At the r2SCAN+U+rVV10 level, CaV4O9 (P4/n, No. 85) shows a shear modulus G of 48 GPa and a modulus of elasticity in tension of 117 GPa.
According to r²SCAN, SrW2O6 (C2/m, No. 12) has an incompressibility of 111 GPa.
At the HSE06 level, Ca3Mo2O7 (Cmc21, No. 36) shows an average volume per atom of 13 Å3/atom.
At the r2SCAN+rVV10 level, Li2CaI4 (C2/m, No. 12) shows an average volume per atom of 36 Å3/atom.
At the r²SCAN level, Ti4GeSi7 (I212121, No. 24) shows an incompressibility of 146 GPa.
According to r2SCAN+rVV10, Ba3HfNb4O15 (P4bm, No. 100) has a formation energy per atom of -3.3 eV per atom.
At the r2SCANh level, BaPd3P2 (C2/m, No. 12) shows a formation energy per atom of -0.8 eV per atom.
According to AFQMC on cohesion (against r2SCAN), BaAl(BO3)F2 (P63/m) has an AFQMC correction to the cohesive energy of -0.05 eV per atom.
At the HSEsol level, HfV2O6 (Pbcn, No. 60) shows a computed direct band gap of 1.97 eV, a D_calc of 7.03 g/cm3 and an energy above the convex hull of competing phases of 8 meV/atom.
At the r2SCAN+rVV10 level, InGaTeS2 (Cmc21, No. 36) shows a D_calc of 4.91 g/cm3, an energy above the convex hull of competing phases of 25 meV/atom and a cohesive energy (E_coh) of 3.52 eV per atom.
According to a Pourbaix diagram (r2SCAN, with tabulated energies of ions and oxides), TiSnO4 (Cmmm, No. 65) (pH: 7) has an energy above the Pourbaix hull at pH = 7 and E = 1.23 V of 0.02 eV per atom, an atomic fraction lost to dissolution or gas evolution at pH 7 and 1.23 V (excluding O and H) of 0.00 % and a V(O-containing solid products)/V(parent) at pH 7, E = 1.23 V of 1.0.
At the r²SCAN level, TiCoNi2 (Amm2, No. 38) shows an average volume per atom of 11 Å3/atom.
According to r²SCAN, MgAl2SnN4 (I-42m, No. 121) has a D_calc of 4.37 g/cm3, an energy above the convex hull of competing phases of 60 meV/atom and a cohesive energy (E_coh) of 4.92 eV per atom.
According to the RPA on formation and cohesion (on r2SCAN's orbitals), HfTi3 (P63/mmc) has an E_coh (RPA) of 5.02 eV per atom.
At the r²SCAN level, a (101)-oriented surface of strontium lutetium oxide (Pnma, No. 62) shows a surface energy σ of 1.4 J/m².
At the r²SCAN level, Ac2PuO6 (Pnnm, No. 58) (remark: the magnetic order is undecided) shows a highest magnetic moment on any atom of 1.97 μB, a magnetization of 0.13 T and a FM stabilisation energy against the most favourable competing order of 0.0 meV per magnetic atom.
According to G0W0 from r2SCAN, Li4Ca(BO3)2 (Pnnm, No. 58) has a computed direct–fundamental quasiparticle gap difference (G₀W₀, electron–hole interaction neglected) of 0.00 eV.
According to HSE06, Ti2VO5 (C2/c, No. 15) has an average volume per atom of 11 Å3/atom.
At the r²SCAN level, CdGaSbS (R3m, No. 160) shows an average volume per atom of 27 Å3/atom.
According to r²SCAN, a (111)-oriented surface of ScNiSi3 (Cmmm, No. 65) (non-spin-polarized) has a surface energy σ of 1.6 J/m².
According to r²SCAN, SrRuSi (P4/nmm, No. 129) has a net magnetic moment μ of 0.0 Bohr magnetons per atom.
According to r2SCAN+rVV10, diphosphorus trisulfide (C2/m, No. 12) has a computed direct band gap of 0.78 eV.
According to r²SCAN, a (013)-oriented surface of TiCuSi (Pnma, No. 62) has a surface energy σ of 2.1 J/m².
At the r2SCAN+rVV10 level, a (001)-oriented surface of Ga2AlAsSe3 (Cm, No. 8) (remark: may be polar) shows a surface energy σ of 0.7 J/m².